DFT results

Calculations on rock-salt strontium telluride with optB88-vdW yield a bulk modulus of 35 GPa. Experimentally, it has a bulk modulus of 39.5 GPa (powder).
With vdW-DF2, we obtain for C15 Al2Ca in Fd-3m, cubic an energy of formation of -0.39 eV/atom. Experiment gives it a formation enthalpy of -100 kJ/mol.
Calculations on rock-salt lithium fluoride with BLYP yield a highest phonon at Γ with LO-TO splitting of 612 cm⁻¹ and a LO phonon at Γ of 612 cm⁻¹. Measurements on it find a zone-centre LO phonon of 662 cm⁻¹ (cubic).
Calculations on Zr2Ag in I4/mmm with MACE-MPA-0 (a learned potential that was trained on PBE), at its own relaxed structure and not DFT's yield a volume of 21.5 Å³/atom. In experiments on it, the volume is 21.08 Å³/atom (diffraction).
Calculations on aluminum antimonide (AlSb) in F-43m, cubic with SCAN yield a TO phonon at Γ of 318 cm⁻¹. Experimentally, it has a zone-centre TO phonon of 317 cm⁻¹ (zincblende, single crystal, 300 K, Raman scattering).
With DFT (r2SCAN), we obtain for monoclinic gallium telluride a lattice constant a of 18.251 Å, a lattice constant b of 4.101 Å, a lattice constant c of 10.832 Å and a cell angle β of 107.55 degrees. When it is measured, a = 17.404, b = 4.077, c = 10.456 Å (on the paper's own axes).
With HSEsol, we obtain for NaCl-type silver fluoride a volume of 14.7 Å³/atom. In experiments on it, the volume is 14.89 Å³/atom (diffraction).
Calculations on diamond cubic Si in Fd-3m with DFT (r2SCAN) yield a highest phonon at Γ with LO-TO splitting of 518 cm⁻¹. In the lab, Si (Fd-3m) shows a zone-centre LO phonon of 15.53 THz (diamond).